At the PBE+D3(BJ) level, a 2D slab of Sc2CdSe4 (2L, parallel, top-layer Se over bottom-layer Sc) shows a lattice constant a of 4.171 Å, a mean distance to the nearest neighbour of 2.555 Å, a height between the outermost atoms of 22.62 Å and a spacing of the two layers' centres of 12.78 Å.
At the PBE level, 4H-metallic silver (space group P63/mmc, No. 194) shows a lattice constant a of 2.919 Å, a lattice constant c of 9.669 Å, a density of 10.04 g/cm³, a mean distance to the nearest neighbour of 2.919 Å and a mean distance from Ag to its 12 nearest neighbours of 2.933 Å. Experiment gives it a = 2.886, c = 10 Å (diffraction). Experiment gives Ag (Fm-3m) a density of 10.5 g/cm³ (pure).
At the PBE level, orthorhombic TiHfGe2 (space group Amm2, No. 38) shows a lattice constant a of 7.545 Å, a lattice constant b of 3.844 Å, a lattice constant c of 4.876 Å, a density of 8.728 g/cm³, a mean distance to the nearest neighbour of 2.664 Å and a mean distance from Hf to its 12 nearest neighbours of 3.001 Å.
According to PBE+D3(BJ), a 2D slab of TaS2 (tantalum disulphide) (bilayer, parallel stacking, S above subsurface S) has a lattice constant a of 3.336 Å, a mean distance to the nearest neighbour of 2.467 Å, a height between the outermost atoms of 8.901 Å and a spacing of the two layers' centres of 5.810 Å.
At the PBE+D3(BJ) level, a 2D slab of VSSe (remark: doubtful) shows a lattice constant a of 3.218 Å, a mean distance to the nearest neighbour of 2.387 Å and a height between the outermost atoms of 3.067 Å.
According to r²SCAN, orthorhombic AgK2As (space group Cmcm, No. 63) has a lattice constant a of 9.995 Å, a lattice constant b of 7.915 Å, a lattice constant c of 6.015 Å, a density of 3.643 g/cm³, a mean distance to the nearest neighbour of 2.977 Å and a mean distance from As to its 2 nearest neighbours of 2.540 Å.
According to PBEsol, monoclinic AlGaO3 (space group Cm, No. 8) has a lattice constant a of 12.07 Å, a lattice constant b of 2.983 Å, a lattice constant c of 5.723 Å, a density of 4.806 g/cm³, a mean distance to the nearest neighbour of 1.827 Å and a β of the conventional cell of 103.8 °.
At the PBE+D3(BJ) level, orthorhombic Sb2SSeI2 (space group Pmn21, No. 31) shows a lattice constant a of 4.082 Å, a lattice constant b of 8.547 Å, a lattice constant c of 10.25 Å, a density of 5.651 g/cm³, a mean distance to the nearest neighbour of 2.764 Å and a mean distance from Sb to its 3 nearest neighbours of 2.689 Å.
At the rev-vdW-DF2 level, a 2D slab of GeC (germanium carbide) (2L, θ = 180°, C atop Ge) shows a lattice constant a of 3.232 Å, a mean distance to the nearest neighbour of 1.866 Å, a height between the outermost atoms of 3.552 Å and a spacing of the two layers' centres of 3.545 Å.
At the LDA level, orthorhombic AlGaIn2As4 (space group Pmm2, No. 25) shows a lattice constant a of 4.118 Å, a lattice constant b of 8.242 Å, a lattice constant c of 5.833 Å, a density of 5.250 g/cm³, a mean distance to the nearest neighbour of 2.489 Å and a mean distance from As to its 4 nearest neighbours of 2.526 Å.
According to PBE, rhombohedral bismuth iron oxide (remark: not the ground state) has a lattice constant a of 5.583 Å, a lattice constant c of 13.93 Å, a density of 8.287 g/cm³, a mean distance to the nearest neighbour of 2.064 Å and a mean distance from Fe to its 6 nearest neighbours of 2.031 Å. As measured, BiFeO3 (R3c) has a = 5.58, c = 13.874 Å (rhombohedral R3c, powder, XRD Rietveld) and a density of 8.38 g/cm³ (bulk).
At the rVV10 level, a 2D slab of BiSnSbTe4 (2L, parallel, top-layer Te over bottom-layer Bi) shows a lattice constant a of 4.443 Å, a mean distance to the nearest neighbour of 3.134 Å, a height between the outermost atoms of 25.82 Å and a spacing of the two layers' centres of 14.45 Å.
At the PBE level, tetragonal PbSnSeTe (space group P4/mmm, No. 123) shows a lattice constant a of 4.482 Å, a lattice constant c of 6.305 Å, a density of 6.981 g/cm³, a mean distance to the nearest neighbour of 3.152 Å and a mean distance from Te to its 6 nearest neighbours of 3.164 Å.
According to rev-vdW-DF2, a 2D slab of CoCl2 (cobaltous chloride) (bilayer, parallel stacking, Cl above subsurface Cl) has a lattice constant a of 3.476 Å, a mean distance to the nearest neighbour of 2.415 Å, a height between the outermost atoms of 8.422 Å and a spacing of the two layers' centres of 5.732 Å.
According to rev-vdW-DF2, a 2D slab of WTe2 (tungsten(IV) telluride) (two stacked monolayers, same orientation, tellurium over hollow sites) has a lattice constant a of 3.536 Å, a mean distance to the nearest neighbour of 2.735 Å, a height between the outermost atoms of 10.75 Å and a spacing of the two layers' centres of 7.108 Å.
At the PBE+D3(BJ) level, a 2D slab of GaInTe2 shows a lattice constant a of 4.178 Å, a mean distance to the nearest neighbour of 2.691 Å and a height between the outermost atoms of 5.326 Å.
At the PBE+D3(BJ) level, a 2D slab of NbS2 (niobium(IV) sulfide) shows a lattice constant a of 3.309 Å, a mean distance to the nearest neighbour of 2.471 Å and a height between the outermost atoms of 3.134 Å.
According to PBEsol, Al3PAs2 (space group Imm2) has a lattice constant a of 3.966 Å, a lattice constant b of 11.89 Å, a lattice constant c of 5.601 Å, a density of 3.292 g/cm³, a mean distance to the nearest neighbour of 2.400 Å and a mean distance from As to its 4 nearest neighbours of 2.451 Å.
At the PBE+D3(BJ) level, a 2D slab of ZrCl (zirconium(I) chloride) shows a lattice constant a of 3.396 Å, a mean distance to the nearest neighbour of 2.625 Å and a height between the outermost atoms of 5.867 Å.
At the PBE level, cubic strontium dichloride shows a lattice constant a of 7.031 Å, a density of 3.030 g/cm³, a mean distance to the nearest neighbour of 3.044 Å and a mean distance from Sr to its 8 nearest neighbours of 3.044 Å. As measured, SrCl2 (Fm-3m) has a = 6.99 Å (CaF2 type) and a density of 3.052 g/cm³ (cubic, 298 K).
At the PBE+D3(BJ) level, a 2D slab of CdCl2 (cadmium dichloride) (2L, parallel, top-layer Cl over bottom-layer Cd) shows a lattice constant a of 3.838 Å, a mean distance to the nearest neighbour of 2.649 Å, a height between the outermost atoms of 8.812 Å and a spacing of the two layers' centres of 5.902 Å.
According to PBE+D3(BJ), a sheet of MoSTe has a lattice constant a of 3.321 Å, a mean distance to the nearest neighbour of 2.517 Å and a height between the outermost atoms of 3.388 Å.
At the PBEsol level, hexagonal LiNaSe2 (space group P63/mmc, No. 194) shows a lattice constant a of 4.462 Å, a lattice constant c of 10.01 Å, a density of 3.615 g/cm³, a mean distance to the nearest neighbour of 2.679 Å and a mean distance from Na to its 6 nearest neighbours of 2.862 Å.
At the r²SCAN level, a 2D slab of Tl2O (dithallium oxide) (180°-twisted bilayer with Tl directly above non-interfacial Tl) shows a lattice constant a of 3.531 Å, a mean distance to the nearest neighbour of 2.541 Å and a height between the outermost atoms of 9.645 Å.
According to r2SCAN+D3(BJ), a 2D slab of GaInSSe (2L, parallel, top-layer Se over bottom-layer S) has a lattice constant a of 3.801 Å, a mean distance to the nearest neighbour of 2.490 Å, a height between the outermost atoms of 13.73 Å and a spacing of the two layers' centres of 8.761 Å.
According to PBE+D3(BJ), a 2D slab of Sb2Se2Te has a lattice constant a of 4.084 Å, a mean distance to the nearest neighbour of 2.904 Å and a height between the outermost atoms of 6.984 Å.
According to r²SCAN, cubic BaTiO3 (space group Pm-3m) has a lattice constant a of 3.998 Å, a density of 6.061 g/cm³, a mean distance to the nearest neighbour of 2.164 Å and a mean distance from Ba to its 12 nearest neighbours of 2.827 Å. When it is measured, a = 4.007 Å (diffraction) and the density is 6.02 g/cm³ (cubic).
According to PBE+D3(BJ), a sheet of Bi2Se2Te (two layers, parallel, Se over Se) has a lattice constant a of 4.197 Å, a mean distance to the nearest neighbour of 2.941 Å, a height between the outermost atoms of 18.13 Å and a spacing of the two layers' centres of 10.81 Å.
According to r²SCAN, rhombohedral Mo3Nb (space group R-3m, No. 166) has a lattice constant a of 9.006 Å, a lattice constant c of 2.762 Å, a density of 9.779 g/cm³, a mean distance to the nearest neighbour of 2.758 Å and a mean distance from Mo to its 8 nearest neighbours of 2.759 Å.
At the PBEsol level, trigonal PtSeTe (space group P3m1, No. 156) shows a lattice constant a of 3.915 Å, a lattice constant c of 4.924 Å, a density of 10.20 g/cm³, a mean distance to the nearest neighbour of 2.600 Å and a mean distance from Pt to its 6 nearest neighbours of 2.611 Å.
According to rev-vdW-DF2, a 2D slab of PbSe (lead monoselenide) (two stacked monolayers, same orientation, lead over hollow sites) has a lattice constant a of 4.116 Å, a mean distance to the nearest neighbour of 2.831 Å, a height between the outermost atoms of 5.735 Å and a spacing of the two layers' centres of 4.197 Å.
According to rev-vdW-DF2, a 2D slab of WSeTe (2L, θ = 180°, Te atop W) has a lattice constant a of 3.416 Å, a mean distance to the nearest neighbour of 2.615 Å, a height between the outermost atoms of 10.31 Å and a spacing of the two layers' centres of 6.802 Å.